formula	space group	system	functional	result	experiment
orthorhombic NiGe	Pnma	(001) surface, 8.6 Å film	PBEsol	nearest-neighbor distance averaged over all atoms 2.331 Å; extent of the slab's atomic coordinates along the surface normal 7.498 Å; minimum interatomic distance 2.319 Å	-
ordered Sn₀.₇₅Si₀.₂₅S₂	No. 12	-	MACE-MPA-0+D3(BJ) (machine-learned potential)	formation energy per atom -0.6 eV atom⁻¹	-
TaSn₃Se₈	-	antimony replacing tin (site 1 of 2) in a sheet, site fraction 1/6	r2SCAN	lattice parameter a 6.685 Å; b lattice parameter 7.650 Å; thickness between the outermost atoms 3.453 Å; average bond length at the dopant site (6 nearest neighbors) 2.812 Å; areal strain based on area per atom 0.537 %	-
(112̄0) ordered AlAs₀.₅Sb₀.₅ surface	No. 160	slab thickness = 8.4 Å	PBEsol	nearest-neighbor distance averaged over all atoms 2.502 Å; extent of the slab's atomic coordinates along the surface normal 7.265 Å; minimum interatomic distance 2.440 Å	-
MgZn₂O₃	-	(010)-oriented film, ~15 Å thick ({110} of the parent cubic lattice), outermost Zn replaced by Co	PBE	nearest-neighbor distance averaged over all atoms 1.946 Å; thickness between the outermost atoms 12.94 Å; nearest-neighbor distance between a substituted site and the rest of the film 1.822 Å	-
GaAlO₃	No. 155	neutral aluminum vacancy, supercell size: 40 atoms	HSEsol	calculated width of the largest electronic gap close to EF 3.991 eV; calculated energy gap between occupied and unoccupied states 1.070 eV; total spin moment per cell 3 μB; highest spin magnetic moment among all atomic sites 0.600 μB	GaAlO3 (alloy, R-3c): band gap = 6.45 eV (film, XPS energy-loss onset)
(010) In₆P₃Sb₂As surface	No. 8	slab thickness = 13.0 Å	PBEsol	ionization energy 4.8 eV	-
PbSnO₂	No. 129	2D sheet, 2-layer	LDA	ionization energy 3.8 eV	-
Cu₃Al₅	No. 6	-	PBE+D3	mean density of states in a window of roughly ±0.4 eV centred on EF 0.317 states/eV per atom	-
Hf2SnGeO8	Pm	-	SCAN	harmonic mean of the directional hole effective masses 2.721 m0	-
GeTi₂SnO₈	No. 160	-	PBEsol	highest zone-center phonon frequency of the computed cell 1015 cm^-1	-
FeCo4	I4/mmm	-	PBE	lattice parameter a 2.494 Å; c 17.79 Å	-
(112̄0) Al₂NP surface	No. 160	slab thickness = 8.6 Å	PBEsol	conduction band minimum below the vacuum level 4.4 eV	-
(0001) β-tin nitride surface	No. 176	slab thickness = 5.2 Å	HSE06	calculated lowest direct band-gap energy E_dir 1.133 eV	bulk Sn3N4 (γ, spinel, Fd-3m): band gap = 1.55 eV
Ga₃Nb₃N₈	No. 6	germanium replacing gallium (site 2 of 3), site fraction 1/6	PBE	calculated width of the largest electronic gap close to EF 1.701 eV; calculated energy gap between occupied and unoccupied states 0.000 eV	-
W₃Ge₂Si₄	-	(100)-oriented film, ~12 Å slab cut parallel to the {112} planes of the tetragonal parent structure	LDA	lattice parameter a 4.555 Å; b lattice parameter 4.556 Å; nearest-neighbor distance averaged over all atoms 2.509 Å; thickness between the outermost atoms 11.16 Å	-